Computed values

We ran r2SCAN+rVV10 on monoclinic Pb4SnSe2Te3(010) in Cm (8.9 Å film) and found that its ionization potential (IP) is 4.82 eV.

When tetragonal TiRh8 intermetallic in I4/mmm is calculated with DFT-PBEsol (remark: without LO-TO splitting), the maximum zone-center phonon frequency (no LO-TO splitting) is 248 cm^-1.

We ran DFT-r2SCAN on trigonal YRhZn intermetallic in P31m and found that its mean density of states in a window of roughly ±0.4 eV centred on EF is 0.486 states/eV per atom.

When Cu-site Mn in cubic Cu3N (1 in 24) is calculated with BEEF-vdW, the total spin magnetic moment of the cell is 4 μ_B and the maximum spin magnetic moment on a single atom is 3.659 μ_B.

When the (001) surface of RuNiAl in Cmcm (9.4 Å film) is calculated with MACE-MPA-0 (machine-learned potential), the E_surf is 2.07 J/m^2.

We ran r2SCAN+SOC on Pb-site Pt in orthorhombic lead oxide (PbO2) in Pnma (1 in 8) (remark: doubtful: the average over energy may be far from the value at the Fermi level itself, and can even change the other way) and found that its mean density of states in a window of roughly ±0.4 eV centred on EF is 0.154 states/eV per atom.

When orthorhombic Au4MgIn7 intermetallic in Amm2 (middle pair) is calculated with DFT-HSE06, the mean density of states in a window of roughly ±0.4 eV centred on EF is 0.283 states/eV per atom.

When a neutral Pd antisite on the Cd site in orthorhombic CaPdCd intermetallic in Pnma (24-atom cell) is calculated with DFT-HSE06, the mean density of states in a window of roughly ±0.4 eV centred on EF is 0.340 states/eV per atom.

When Mg substituting for Zn in ZnMoO4 in P2/c (1 in 8) is calculated with PET-MAD-S 1.6 (machine-learned potential), the substitution energy E_sub is -2.99 eV.

As measured, Nb3Ge (Pm-3n) has a volume of 17.25 Å³/atom (diffraction). We ran PET-MAD-S 1.6 (machine-learned potential) on A15 Nb3Ge and found that its average volume per atom is 17.2 Å^3/atom.

When a neutral Au vacancy defect in monoclinic Pd2Au2AgCu2 intermetallic in C2/m (28-atom cell) is calculated with DFT-r2SCAN, the mean density of states in a window of roughly ±0.4 eV centred on EF is 0.294 states/eV per atom.

We ran DFT-r2SCAN on Nb-site Ag (5-fold site) in tetragonal barium niobium oxide (BaNb4O6) in P4/mmm (1 in 16) and found that its cell parameter a is 4.221 Å, its c lattice constant is 8.213 Å, its average nearest-neighbor distance at the 5-coordinate dopant site is 2.345 Å and its atomic volume change ΔΩ/Ω0 is 1.376 %.

When a (110)-oriented surface of tetragonal RuRh2Co intermetallic in P4/mmm (3.7 Å film) is calculated with DFT-r2SCAN (remark: doubtful), the work function φ is 4.83 eV.

When a (001)-oriented surface of monoclinic Hf2Ni3Cu4 intermetallic in C2/m (18.1 Å film) is calculated with DFT-PBEsol, the work function φ is 4.84 eV.

We ran DFT-PBEsol on a neutral Cs vacancy (site 2 of 2) in Cs2BrClF2 in I4mm (30-atom cell, from the pure elements) and found that its defect formation enthalpy ΔHf is 5.21 eV.

We ran DFT-r2SCAN on Cu-site Mn in tetragonal Sr2Cu2SSeF2 in P4mm (1 in 8) and found that its substitution energy E_sub is 0.53 eV.

We ran DFT-PBEsol on Ge-site As (site 1 of 3) in orthorhombic strontium palladium nickel germanide (Sr2PdNi3Ge4) in C222 (1 in 12) and found that its cell parameter a is 5.963 Å, its b lattice parameter is 5.973 Å, its c lattice constant is 9.771 Å, its average nearest-neighbor distance at the 4-coordinate dopant site is 2.402 Å and its atomic volume change ΔΩ/Ω0 is 0.049 %.

We ran HISS on a (110) surface slab of YPtPdIn intermetallic (about 12 Å thick, with Ga for the outermost In) and found that its work function φ is 3.42 eV.

When tetragonal lanthanum palladium nickel arsenide (La2PdNi3As4) in P-4m2 is calculated with PBEsol+DMFT, the largest paramagnetic-state d-shell local moment at long times is 0.135 μ_B, the largest instantaneous d-shell moment m_inst is 1.004 μ_B and the ratio of the quasiparticle effective mass to the band mass is 1.266.

We ran DFT-PBEsol on a (001)-oriented surface of tetragonal Ti3Pd4 intermetallic in I4/mmm (10.2 Å film) and found that its work function φ is 3.57 eV.

We ran WC on monoclinic Cd6S5Te(100) in C2 (6.3 Å film) and found that its electron affinity is 3.79 eV.

When a neutral Sc vacancy defect (next to 3 Ga and 4 Si) in orthorhombic scandium gallium silicide (Sc4Ga3Si) in Pmm2 (32-atom cell, from the pure elements) is calculated with DFT (LDA) (remark: doubtful: it includes the strain energy of another functional's geometry), the defect formation enthalpy ΔHf is 3.66 eV.

When a (100)-oriented surface of tetragonal mercury zinc telluride (Hg3ZnTe4) in I-42m (16.0 Å film) is calculated with GAM (remark: doubtful: it includes the strain energy of another functional's geometry), the E_surf is 0.22 J/m^2.

When CrPd14Ga in P4/mmm is calculated with DFT-HSE06, the mean density of states in a window of roughly ±0.4 eV centred on EF is 0.583 states/eV per atom, the near-EF spin polarization is 48.04 % and the maximum spin magnetic moment on a single atom is 3.664 μ_B.